In$_2$GeSiO$_7$ in Cm, No. 8
functional: DFT-PBEsol
volume: 12.4 Å³/atom

Hf$_2$Ti$_2$S$_7$Se in Cm, No. 8
functional: PET-MAD-S 1.6 (machine-learned potential)
formation energy: -1.64 eV/atom

ordered MnSb$_{0.5}$As$_{0.5}$ in P$\bar{6}$m2, No. 187
functional: DFT-r2SCAN
magnetic moment: 1.74 μB/atom

HfNbO4 in P21/c
functional: DFT-PBE
density: 7.449 g/cm³
mean distance to the nearest neighbour: 2.060 Å
lattice constant a: 5.778 Å
lattice constant b: 4.859 Å
lattice constant c: 5.837 Å
β of the conventional cell: 114.1 °

ReSe8W3 in P-6m2, uniaxial ε_[11-20] = +1.6%, ε_⊥ = 0
functional: PBE+D3(BJ)
magnetic moment: 0.05 μB/atom

face-centered cubic aluminum
functional: PW91
density of states within about 0.2 eV of the Fermi level: 0.410 states/eV per atom
shear modulus (Hill average): 28.54 GPa
Young's modulus (Hill average): 75.97 GPa
elastic constant C11: 108.6 GPa
elastic constant C12: 58.04 GPa
elastic constant C44: 30.94 GPa
expt.: shear modulus = 25 GPa, Young's modulus = 68.9 GPa (fcc, 298 K), C11 = 107 GPa (cubic, single crystal, 298 K), C12 = 60.4 GPa (at room temperature, on a single crystal), C44 = 28.5 GPa (fcc)

Cd2HgZnTe4 in P3m1
functional: SevenNet-0 (machine-learned potential)
shear modulus (Hill average): 10.31 GPa
Young's modulus (Hill average): 28.19 GPa
elastic constant C11: 48.70 GPa
elastic constant C12: 30.33 GPa
elastic constant C13: 25.48 GPa
elastic constant C33: 58.37 GPa

rocksalt barium sulfide in Fm$\bar{3}$m, No. 225, 3 GPa
functional: MACE-MPA-0 (machine-learned potential)
volume: 31.7 Å³/atom
expt.: BaS (Fm-3m) at ambient pressure: volume = 32.58 Å³/atom (diffraction)

stannite Cu2CdGeSe4 in I-42m
functional: DFT-PBE
theoretical band gap: 0.00 eV
expt.: band gap = 1.14 eV (powder, external quantum efficiency edge)

Ba$_3$HfZr$_2$O$_9$ in Cmmm, No. 65
functional: DFT-PBE
longest distance from O to its first shell of neighbours: 2.122 Å

HfVSe4, sheet, +1% uniaxial strain along a shortest lattice vector
functional: DFT-PBEsol
work function: 5.38 eV

ordered Ga$_{0.5}$Al$_{0.5}$P in R3m, No. 160
functional: DFT-PBE
elastic constant C33: 162.9 GPa
elastic constant C44: 43.25 GPa
Poisson's ratio (Hill average): 0.245
Vickers hardness (empirical estimate): 7.390 GPa
longitudinal speed of sound in a polycrystal: 6.782 km/s
transverse speed of sound in a polycrystal: 3.939 km/s

CuInSi in I4mm, No. 107
functional: DFT-PBE
remark: doubtful
mean Fermi velocity: 10.28 10⁵ m/s

GaAl$_3$P$_3$As in Cm, No. 8, +1% (001) biaxial strain
functional: DFT-PBEsol
longest distance from Al to its first shell of neighbours: 2.463 Å
strain normal to the (001) plane: -0.814 %

CaCdI$_4$ in C2/m, No. 12
functional: PBEsol+D3
electron effective mass: 0.51 m_e

Ag6CrO5 in Cmcm
functional: PBE+U
magnetic moment: 0.16 μB/atom

TiSn$_2$S$_5$Se in P3m1, No. 156
functional: DFT-PBE
hole mass (harmonic mean over directions): 0.577 m_e

MgZn$_2$S$_2$Se in P3m1, No. 156, -1.5% (0001) biaxial strain
functional: HSE06@PBE
theoretical band gap: 2.61 eV

NaBaTiBiO6 in F-43m, at 12 GPa
functional: DFT-PBE
electron effective mass: 0.36 m_e

rutile-type nickel fluoride
functional: DFT-r2SCAN
largest spin moment on one atom: 1.736 μB
expt.: ordered moment = 2 μB (tetragonal, for Ni, 23 K)

TiAs (titanium arsenide) in Fm$\bar{3}$m, No. 225
functional: DFT-PBE
density of states within about 0.2 eV of the Fermi level: 0.801 states/eV per atom
mean Fermi velocity: 4.265 10⁵ m/s

Ga3GdO6 in Cm
functional: DFT-PBEsol
density: 6.345 g/cm³
mean distance to the nearest neighbour: 1.902 Å
lattice constant a: 12.63 Å
lattice constant b: 3.232 Å
lattice constant c: 6.035 Å
β of the conventional cell: 100.7 °

BaSrTi2O6 in P4/mmm
functional: DFT-PBE
theoretical band gap: 1.79 eV
expt.: Ba0.5Sr0.5TiO3 (alloy, Pm-3m): optical gap = 3.2 eV (film, spin-coated at 8000 rpm on Si, annealed at 850 C, Tauc plot from reflectance)

TiTaCAl in R3m, No. 160, -1.5% strain applied along the [11$\bar{2}$0] axis
functional: PET-MAD-S 1.6 (machine-learned potential)
volume: 13.9 Å³/atom

wurtzite cadmium sulfide
functional: PBE+D3(BJ)
density: 4.808 g/cm³
mean distance to the nearest neighbour: 2.529 Å
lattice constant a: 4.135 Å
lattice constant c: 6.739 Å
shortest distance from Cd to another atom: 2.529 Å
expt.: density = 4.826 g/cm³ (hexagonal, single crystal, 298 K), a = 4.135, c = 6.749 Å (wurtzite, 298 K)

Ta2VN3 in P-6
functional: MACE-MPA-0 (machine-learned potential)
bulk modulus: 244 GPa

Si2CGe in P3m1, -1.2% uniaxial strain along [0001]
functional: DFT-PBEsol
remark: without LO-TO splitting
highest zone-center phonon: 720 cm-1

FeO in Fm-3m, started as I4/mmm
functional: BLYP
remark: doubtful: it includes the strain energy of another functional's geometry
energy relative to the rocksalt structure: -0.01 meV/atom

HfZrTiN3 in P3m1, -1% uniaxial strain along [0001]
functional: DFT-PBEsol
mean transverse strain: 0.311 %

ordered WSe$_{1.5}$Te$_{0.5}$ in P3m1, No. 156
functional: optB88-vdW
remark: doubtful: it includes the strain energy of another functional's geometry
formation energy: -0.36 eV/atom

Ti$_5$Nb$_2$N$_7$ in C2/m, No. 12, C2/m chemical order, 38% hetero-pairs
functional: GFN1-xTB (tight binding)
energy relative to the C2/m order with 48% unlike pairs: 4.808 meV/atom

Ge$_2$SiN$_4$ in R3m, No. 160
functional: PBE+D3(BJ)
hole mass (harmonic mean over directions): 0.696 m_e